We ran r²SCAN on L10 NiCo (pressurized to 10 GPa) and found that its net magnetization is 1.26 μ_B/atom. In experiments on NiCo (Fm-3m) at ambient pressure, the saturation moment per atom is 1.2 μB (extrapolated to 0 K and infinite field, magnetic induction).

We ran revTPSS on Zr2CS MAX phase [P63/mmc] (+2.4% biaxial strain in the (11-20) plane) and found that its DOS near E_F (about ±0.2 eV) is 0.203 states/eV per atom.

We ran PBEsol on L10 NiFe (-3% uniaxial strain parallel to [110]) and found that its atomic volume is 10.7 Å^3/atom. Experimentally, unstrained NiFe (P4/mmm) has a volume of 11.49 Å³/atom (diffraction).

We ran PBEsol on ZnSiPSb [I212121] and found that its calculated density is 4.528 g/cm³, its mean nearest-neighbour distance is 2.387 Å, its lattice parameter a is 5.626 Å, its unit-cell parameter b is 5.719 Å, its c lattice constant is 11.22 Å and its mean bond length between the Si site and its 4 nearest neighbours is 2.422 Å.

We ran PBEsol on SnCdCu2Te2S2 [Fmm2] (+3% (001) biaxial strain, out-of-plane dimension fixed) and found that its elastic strain energy is 16.74 meV/atom and its average of the two in-plane principal stresses (tension taken as positive) is 3.361 GPa.

When cristobalite-like BPO4 (-1.5% uniaxial strain parallel to [110]) is calculated with r²SCAN, the electron effective mass m* is 0.55 m_0.

When HfZr2TiN4 [Pmm2] (+3% biaxial strain in the (001) plane, other dimensions held) is calculated with r²SCAN, the DOS near E_F (about ±0.2 eV) is 0.378 states/eV per atom, the elastic strain energy is 37.10 meV/atom and the average of the two in-plane principal stresses (tension taken as positive) is 16.73 GPa.

When GaIn2AsSb2 [P3m1] is calculated with PBE, the G_VRH is 23.21 GPa, the VRH-averaged elastic modulus E is 58.84 GPa, the elastic constant C11 is 75.99 GPa, the elastic constant C12 is 27.23 GPa, the elastic constant C13 is 22.23 GPa and the elastic constant C33 is 84.90 GPa.

When ordered Mo0.375W0.625N [C2/m] (-1.2% uniaxial strain parallel to [001]) is calculated with MACE-MPA-0 (machine-learned potential), the elastic strain energy is 4.020 meV/atom and the uniaxial stress σ (positive in tension) is -10.84 GPa.

We ran PET-OMat-S (machine-learned potential) on ordered Al0.5Ga0.5Bi [P3m1] and found that its lowest q = 0 optical phonon frequency ν_opt (minus sign if imaginary) is 28.76 1/cm.

We ran MEAM (force field) on TiAl [P4/nmm] (-1.5% uniaxial strain along [100], other dimensions held) (remark: without LO-TO splitting) and found that its highest phonon wavenumber at q = 0 (without LO–TO splitting) is 367 1/cm.

When AlTa3C2 MAX phase (+2.4% equibiaxial strain in (10-10)) is calculated with PBE, the c lattice constant is 19.72 Å, the calculated density is 11.88 g/cm³, the mean nearest-neighbour distance is 2.319 Å, the shortest bond length from Al to its first coordination sphere is 2.931 Å, the longest Al–neighbour distance in the first coordination sphere is 3.175 Å and the lattice strain Δd/d_0 of the (10-10) planes is -1.247 %. When unstrained AlTa3C2 (MAX phase, P63/mmc) is measured, a = 3.09, c = 19.15 Å. When unstrained AlTa3C2 (P63/mmc) is measured, the density is 12.2 g/cm³ (theoretical density from lattice parameters).

When Al2GaP2As [Cm] is calculated with SevenNet-l3i5 (machine-learned potential), the atomic volume is 21.6 Å^3/atom.

When ordered PbSe0.75Te0.25 [P4mm] is calculated with r2SCAN+rVV10, the enthalpy of formation is -0.62 eV per atom.

We ran SevenNet-0 (machine-learned potential) on TiZrSr2O6 [P4/mbm] and found that its atomic volume is 13.3 Å^3/atom.

We ran PBE0 on InBAl2P4 [Pm] (same cell size and shape as InBAl2As4) and found that its calculated E_g (direct) is 2.330 eV.

We ran rev-vdW-DF2 on Ti3SSe5 [P3m1] and found that its enthalpy of formation is -1.21 eV per atom.

When CdZn2Mg3Se6 [P31m] is calculated with PBEsol, the enthalpy of formation is -0.91 eV per atom.

We ran r2SCAN+SOC on Hf2Li [I4/mmm] and found that its atomic volume is 20.7 Å^3/atom.

When a free-standing 2D crystal of VHfSe4 (both in-plane lattice constants changed by +4%) is calculated with MS2, the workfunction is 5.89 eV.

When WTaSe2Te2 [P3m1] (-1.5% equibiaxial strain in (0001)) is calculated with PBEsol (remark: doubtful), the DOS near E_F (about ±0.4 eV) is 0.481 states/eV per atom.

We ran HSE06@PBE on BiNa3O4 [Cmmm] (-1.6% equibiaxial strain in (001)) and found that its calculated band gap E_g is 2.36 eV. Experiment gives unstrained BiNa3O4 (monoclinic, P2/c) a band gap of 2.61 eV (powder).

When osbornite (TiN) (+2% (001) biaxial strain, out-of-plane dimension fixed) is calculated with PBEsol, the lowest q = 0 optical phonon frequency ν_opt (minus sign if imaginary) is 472.3 1/cm.

We ran MEAM (force field) on rock-salt TiC [Fm-3m] (+2% uniaxial strain parallel to [001]) and found that its lowest q = 0 optical phonon frequency ν_opt (minus sign if imaginary) is 658.0 1/cm.